According to SevenNet-0 (machine-learned potential), RuNiGeSi in Pmn21 has an energy of formation of -0.5 eV per atom. At the r2SCAN level, GeSiO$_4$ in F-43m shows a volume of 19 Å³ per atom. At the LDA level, PbRu2SnO6 in P4/mmm shows a volume of 12 Å³ per atom. At the PET-OMat-S (machine-learned potential) level, Li$_2$VTe$_2$ in P-4m2 shows a volume of 27 Å³ per atom. According to rVV10, AlCu in R-3m (+1.2% uniaxial strain along [0001]) has a volume of 14 Å³ per atom. Experimentally, unstrained AlCu (C2/m) has a volume of 14.03 Å³/atom (diffraction). At the PBEsol level, In$_4$AlBPAs$_5$ in Cm shows a density of 5.203 g/cm³, a mean distance to the nearest neighbour of 2.401 Å, a lattice constant a of 17.97 Å, a lattice constant b of 4.062 Å, a lattice constant c of 8.100 Å and a β of the conventional cell of 103.0 °. According to r2SCAN, In2O in Pn-3m has a lowest optical phonon at the zone centre (negative if imaginary) of -84.86 cm⁻¹. At the PBEsol level, MgZn$_3$O$_4$ in Cm shows a lowest optical phonon at the zone centre (negative if imaginary) of 97.80 cm⁻¹. According to PBEsol, TaNb3As2Bi2 in Cm (-4.5% biaxial strain in the (010) plane) has a volume of 19 Å³ per atom. According to HSE06@PBE, Cd2ZnS2Se in P3m1 (+2.25% biaxial strain in the (0001) plane) has a calculated smallest direct gap of 1.653 eV. According to MACE-MPA-0 (machine-learned potential), rocksalt LiH (-1.2% biaxial strain parallel to (111)) has an energy relative to the unstrained cell of 0.867 meV/atom and a mean in-plane stress, positive in tension of -1.516 GPa. At the rev-vdW-DF2 level, Ge$_2$SbGaTe$_5$ in P3m1 (-1.6% biaxial strain parallel to (0001)) shows a calculated band gap of 0.0 eV. At the MACE-MPA-0 (machine-learned potential) level, Ba2SrZr3O9 in P4/mmm shows a shear modulus (Hill average) of 85.52 GPa, a Young's modulus (Hill average) of 216.0 GPa, an elastic constant C11 of 294.2 GPa, an elastic constant C12 of 81.64 GPa, an elastic constant C13 of 80.17 GPa and an elastic constant C33 of 293.1 GPa. At the PBE level, Mn$_3$Co$_2$Ni in P4/mmm (-0.8% biaxial strain parallel to (001)) shows a net moment of 2.1 μB per atom. At the PBE+U level, Cu$_3$Mn$_2$SbO$_6$ in C2/m shows a volume of 13 Å³ per atom. According to LDA, CdMnS$_2$ in Cm (under uniaxial strain of +1.2% in the [100] direction) has a mean electron mass of 0.24 electron masses. According to r2SCAN, HgZnSe$_2$ in P3m1 (remark: doubtful: the gap is so narrow that the bands may be inverted) has a mean electron mass of 0.03 electron masses. At the r2SCAN level, Pb2TiMoO6 in Fm-3m (on the lattice of Ba2TiMoO6) (remark: doubtful) shows a spin polarisation near the Fermi level of 86.37 % and a largest spin moment on one atom of 1.450 μB. At the PW91 level, TiC in Fm-3m (at the lattice parameters of VC) shows a density of states at the Fermi level of 0.131 states/eV per atom. According to r2SCAN, Ti$_2$AlC MAX phase in P6$_3$/mmc has a density of states within about 0.2 eV of the Fermi level of 0.324 states/eV per atom. According to PBE, La$_2$Ni$_2$Ga$_3$Al in Amm2 has an energy of formation of -0.6 eV per atom. At the LDA level, Ba2HfTiO6 in P4/mmm (remark: doubtful: the cells may differ in a second way, such as a distortion that only some of them made, so their differences needn't come from the stated change) shows a calculated band gap of 2.3 eV. Experimentally, BaHf0.5Ti0.5O3 (alloy, amorphous) has an optical gap of 4.6 eV (film, spectroscopic ellipsometry). According to PBEsol, TaNbS5 in I4mm has a density of states within about 0.2 eV of the Fermi level of 0.459 states/eV per atom. According to PBEsol0, Sc$_3$InN$_4$ in P-43m has a calculated smallest direct gap of 4.019 eV.